First-principles data

According to r2SCAN, Cd4Te5Zn in Imm2 has a longest distance from Te to its first shell of neighbours of 2.841 Å.
According to PBEsol, BiFe2O6Ti in R3 (-1.6% [0001] uniaxial strain) has a lattice constant a of 5.294 Å, a lattice constant c of 13.83 Å, a density of 6.894 g/cm³, a mean distance to the nearest neighbour of 1.986 Å, a shortest distance from Fe to its first shell of neighbours of 1.952 Å and a longest distance from Fe to its first shell of neighbours of 2.149 Å.
At the LDA level, MgCdZnSe3 in P3m1 shows a mean electron effective mass of 0.09 m_e.
According to PBE+D3(BJ), palladium disulfide (PdS2) in P63/mmc has a volume of 20.1 Å³/atom. Measurements on PdS2 (Pbca) find a volume of 18.99 Å³/atom (diffraction).
At the r2SCAN level, RhRu11 in Amm2 (+2.4% (010) biaxial strain, out-of-plane dimension fixed) shows a mean distance to the nearest neighbour of 2.680 Å, a shortest distance from Rh to its first shell of neighbours of 2.702 Å and a longest distance from Rh to its first shell of neighbours of 2.787 Å.
At the PBE level, rutile titanium dioxide shows a density of 4.151 g/cm³, a mean distance to the nearest neighbour of 1.958 Å, a lattice constant a of 4.644 Å, a lattice constant c of 2.964 Å and a mean distance from the Ti site to its 6 nearest neighbours of 1.973 Å. Experiment gives it a density of 4.26 g/cm³ (rutile, specific gravity) and a = 4.58 Å (rutile).
According to LDA, TaNbN2 in Imm2 has a volume of 10.5 Å³/atom.
At the PBEsol level, RhCo4Ni in P3m1 (+0.75% uniaxial strain along [1-100]) shows a mean transverse strain of -0.205 %.
At the SevenNet-0 (machine-learned potential) level, CoPd in P-3m1 (remark: not the ground state) shows a volume of 13.6 Å³/atom.
According to r2SCAN, CsCl-type TiZn has a volume of 15.3 Å³/atom.
According to HSE06@PBE, an atomically thin sheet of indium monoselenide (InSe) (both in-plane lattice constants changed by +1.5%) has an ionization energy of 6.30 eV.
At the BLYP level, Cd4SSe2Te in Cm shows a formation energy of -0.64 eV/atom.
According to PBEsol, Si4Ti3V in Pmmm (+1.2% [100] uniaxial strain) has a lattice constant a of 3.543 Å, a lattice constant b of 4.162 Å, a lattice constant c of 7.486 Å, a density of 4.617 g/cm³, a mean distance to the nearest neighbour of 2.564 Å and a shortest distance from Si to its first shell of neighbours of 2.548 Å.
At the LDA level, Al4As3P in P-43m shows a bulk modulus of 78 GPa.
According to LDA, InNaSTe in Pmm2 (lattice parameters set to NaBiSTe values) (remark: doubtful) has a density of states within about 0.4 eV of the Fermi level of 0.509 states/eV per atom.
At the PBEsol level, CHfSiW in R3m (+0.8% biaxial strain parallel to (0001)) shows a volume of 14.1 Å³/atom.
At the PBE level, Co2ZnO3 in C2/m (no spin) shows a density of states within about 0.4 eV of the Fermi level of 0.997 states/eV per atom and an energy relative to the ferromagnetic start of 441.3 meV per Co atom.
At the PBE level, Na2NbO6Ta in Fm-3m shows a mean electron effective mass of 0.41 m_e.
According to MACE-MPA-0 (machine-learned potential), TaRu2Ag in Fm-3m (at 20 GPa) has a volume of 14.6 Å³/atom.
At the r2SCAN level, CP2Th in R-3m (remark: without LO-TO splitting) shows a highest zone-center phonon frequency of 1132 cm-1.
According to PET-OMat-S (machine-learned potential), In2Ga2AlAs5 in R3m has a shear modulus (Hill average) of 30.67 GPa and a Young's modulus (Hill average) of 77.56 GPa.
At the HSE06@PBE level, AlGaIn2N4 in Cm shows a computed smallest direct gap of 1.770 eV.
At the LDA level, BaPbTi2O6 in I4mm shows a computed band gap of 1.91 eV.
According to PBE, Co2MnPb2Ru in P-3m1 (-0.75% [1-100] uniaxial strain) has a volume of 15.9 Å³/atom.
According to MACE-MPA-0 (machine-learned potential), In3Te2S in I4/mmm has a bulk modulus of 36 GPa.
At the MACE-MPA-0 (machine-learned potential) level, CoNiRu2Si8 in R3m shows a formation energy of -0.36 eV/atom.
At the PBEsol level, AlBr8Mg2Tl in Cmmm shows a computed band gap of 0.97 eV.
At the PBE level, GaNNiV2 in P4/mmm (lattice parameters set to Mn2NiGaN values) shows a net magnetic moment of 0.00 μB/atom.
At the PBE+D3(BJ) level, ReSSe in P-3m1 shows a density of 9.226 g/cm³, a mean distance to the nearest neighbour of 2.433 Å, a lattice constant a of 3.140 Å and a mean distance from the Re site to its 6 nearest neighbours of 2.470 Å.
At the PET-OMat-S (machine-learned potential) level, Ga2PAs in P3m1 (P3m1 order with 33% unlike pairs) shows a volume of 22.3 Å³/atom.
At the LDA level, cobalt monosilicide (CoSi) in P63/mmc (remark: doubtful: it includes the strain energy of another functional's geometry) shows an energy relative to the P213 structure of 267.5 meV/atom.
At the PET-MAD-S 1.6 (machine-learned potential) level, LiCdPdSn in F-43m shows a shear modulus (Hill average) of 28.75 GPa, a Young's modulus (Hill average) of 76.57 GPa, an elastic constant C11 of 90.17 GPa, an elastic constant C12 of 68.53 GPa, an elastic constant C44 of 53.97 GPa and a Poisson's ratio (Hill average) of 0.332.